Formula	Space group	System	experimental value	Method	Remark	Result
SnGe5	P3m1	-	-	GGA-PBE	-	atomic volume 26 Å³ per atom
Ti3MoSi8	C222	neutral Ti vacancy (site 2 of 2), 36-atom cell	-	GGA-PBE	-	DOS near EF (about ±0.4 eV) 0.365 states/eV per atom
(110)-oriented FeCo2NiB2 surface	Fmm2	d_slab = 7.2 Å	-	BLYP	-	workfunction 4.1 eV
K3Au3Sb2	R-3m	Sr substituting for K (14-fold site), 1 in 12	-	GGA-PBEsol	doubtful	substitutional energy -0.5 eV
Ba2ZnTeO6	Fm-3m	-	-	MACE-MPA-0 (machine-learned potential)	-	formation energy from the elements -2.1 eV atom⁻¹
(0001)-oriented corundum-type indium sesquioxide surface	R-3c	d_slab = 7.4 Å	In2O3 (Ia-3): ionisation energy 8.15 eV	PBEsol+D3(BJ)	-	ionization energy 6.8 eV
HfNbAl6	C2/m	-	-	GGA-PBE	-	lowest zone-center optical phonon frequency (negative if imaginary) 134.9 cm⁻¹
Rh3Co2Ni	R32	-	-	LDA (VWN)	-	magnetic moment 1.0 μ_B/atom
(100)-oriented Ni3Fe surface	I4/mmm	d_slab = 3.5 Å	-	GGA-PBEsol	-	nearest-neighbor distance averaged over all atoms 2.372 Å; film thickness measured between the outermost atomic centers 1.649 Å; smallest interatomic separation 2.369 Å
CuAuIn2	Cmmm	-	-	GGA-PBE	-	formation energy from the elements -0.1 eV atom⁻¹
orthorhombic silicon monophosphide	-	two-dimensional structure, 2L	-	PBE+D3(BJ)	-	energy of cleavage 0.4 J/m2
Zn3CdGe2Si2O12	P1	-	-	GGA-PBEsol	-	formation energy from the elements -1.8 eV atom⁻¹
Tl2SnCl6 (thallium hexachlorostannate)	Fm-3m	(111)-oriented surface, d_slab = 17.8 Å	-	RPBE	-	ionization energy 7.3 eV
(010)-oriented YSc2AlN4 surface	Cm	d_slab = 4.7 Å	-	revPBE	-	workfunction 3.1 eV
CuSe2	Pa-3	-	-	PBE+D3(BJ)	-	DOS near EF (about ±0.4 eV) 0.587 states/eV per atom
Ba4AlFeNb2O12	Amm2	-	-	TPSS	doubtful	magnetic moment 0.1 μ_B/atom
SiGe2N4	P2_1/m	-	-	GGA-PBEsol	-	average high-frequency dielectric constant 4.856; orientationally averaged refractive index in the long-wavelength limit 2.204
NiCoO2	R-3m	iron atom occupying a cobalt lattice site, 1 out of 7	-	TPSS	-	DOS near EF (about ±0.4 eV) 0.517 states/eV per atom; spin polarization around the Fermi energy -13.90 %; total magnetic moment per cell 0.844 Bohr magnetons; maximum local spin moment 1.054 Bohr magnetons
(11-20)-oriented InGa2SbAs2 surface	P3m1	d_slab = 8.6 Å	-	GGA-PBE	-	specific surface energy 0.4 J/m2
FeSe (ferrous selenide)	P4/nmm	-	-	LAK	doubtful: a missing or small moment may come from starting with too little spin, or none	DOS near EF (about ±0.4 eV) 0.730 states/eV per atom
NbSiC2	P63mc	neutral C vacancy (4-fold site), 32-atom cell	-	r2SCAN meta-GGA	-	DOS near EF (about ±0.4 eV) 0.322 states/eV per atom
Bi2Sb2As2Se2Te7	-	phosphorus atom occupying a selenium lattice site (6-fold site) in a sheet, 1 out of 4	-	GGA-PBE	-	substitutional energy 1.3 eV
TaNb3O8	Cmmm	(010) surface, 7.0 Å film	-	GGA-PBE	-	workfunction 3.9 eV
(001)-oriented ZrSi2-type hafnium disilicide surface	-	d_slab = 7.3 Å	HfSi2 (Cmcm): work function 4.51 eV (298 K)	GGA-PBE	-	workfunction 4.3 eV
monoclinic WO3	P21/c	Mo substituting for W (site 1 of 2), 1 in 8	undoped WO3 (monoclinic, P21/c): band gap 2.8 eV	r2SCAN meta-GGA	doubtful: the cells may differ in a second way, such as a distortion that only some of them made, so their differences needn't come from the stated change	calculated largest gap near EF 2.110 eV; calculated energy gap between occupied and unoccupied states 2.110 eV
AlInGa2N2As2	Pmm2	-	-	GGA-PBEsol	-	DOS near EF (about ±0.4 eV) 0.150 states/eV per atom
(11-20)-oriented CoNiAs2 surface	P-3m1	d_slab = 9.0 Å	-	GGA-PBE	-	workfunction 5.0 eV
WTaS3Se	P3m1	neutral tantalum interstitial, calculated in a cell of 24 atoms	-	PBE+D3(BJ)	-	DOS near EF (about ±0.4 eV) 0.315 states/eV per atom
Ti2Ag	I4/mmm	-	formation enthalpy -0.02384 eV/atom (powder, direct synthesis calorimetry)	GGA-PBE	doubtful: it includes the strain energy of another functional's geometry	formation energy from the elements 0.0 eV atom⁻¹
SnHfO3	R-3	sheet, 2 layers	-	r2SCAN+rVV10	-	energy of cleavage 0.2 J/m2
(11-20)-oriented ordered InP0.5Sb0.5 surface	R3m	d_slab = 6.7 Å	-	revPBE+D3(BJ)	-	calculated minimum direct band gap 0.725 eV
LuTaO4 (lutetium orthotantalate)	P2/c	-	-	GGA-PBE	-	formation energy from the elements -3.3 eV atom⁻¹